First-principles data

We ran PBE0@PBE on the (110) surface of C in Fd-3m (8.8 Å film, hydrogen-capped) and found that its calculated smallest direct gap is 3.495 eV. Measurements on bulk C (diamond, Fd-3m) find a smallest direct gap of 7.3 eV (Γ25'v to Γ15c).
When the (001) surface of InSc2N3 in Immm, #71 (9.6 Å thick layer) is calculated with LDA, the calculated smallest direct gap is 0.665 eV.
We ran PBE on the (11-20) surface of K4ZnP2 in R-3m, #166 (8.5 Å thick layer) and found that its calculated smallest direct gap is 0.280 eV.
We ran PBEsol on the (001) surface of anticotunnite sodium sulfide (4.2 Å thick layer) and found that its calculated smallest direct gap is 1.678 eV.
We ran LDA on indium fluoride (InF3) in R-3c, #167 and found that its calculated smallest direct gap is 3.874 eV. Experimentally, it has a band gap of 8.2 eV.
When the (100) surface of titanium orthosilicate (TiSiO4) in Cmmm, #65 (12.5 Å thick layer) is calculated with PBE, the calculated smallest direct gap is 1.302 eV.
We ran HSE06 on the (11-20) surface of PbCdSSe in R3m, #160 (8.3 Å thick layer) and found that its calculated smallest direct gap is 2.590 eV.
We ran WC on the (10-10) surface of 4H-silicon carbide in P63mc, #186 (10.7 Å film with H-terminated surfaces) and found that its calculated smallest direct gap is 2.482 eV. As measured, bulk SiC (cubic, F-43m) has a smallest direct gap of 6.0 eV (300 K).
We ran PBEsol on cubic tin dioxide in Pa-3, #205 and found that its calculated smallest direct gap is 0.315 eV. Experiment gives SnO2 (rutile, P42/mnm) a band gap of 3.5 eV.
When the (10-10) surface of wurtzite gallium nitride (8.4 Å thick layer) is calculated with revPBE+D3(BJ), the calculated smallest direct gap is 1.671 eV. Experiment gives bulk GaN (wurtzite, P63mc) a band gap of 3.4 eV (at Γ).
We ran HSE06@PBE on 4H-cadmium iodide in P63mc, #186 and found that its calculated smallest direct gap is 3.141 eV. When CdI2 (P63mc) is measured, the smallest direct gap is 3.8 eV (at an unstated temperature, by optical reflectivity, on a single crystal).
When the (11-20) surface of lithium gallium telluride (LiGaTe2) in R3m, #160 (11.0 Å thick layer) is calculated with r2SCAN, the calculated smallest direct gap is 0.980 eV. As measured, bulk LiGaTe2 (I-42d) has a band gap of 2.41 eV.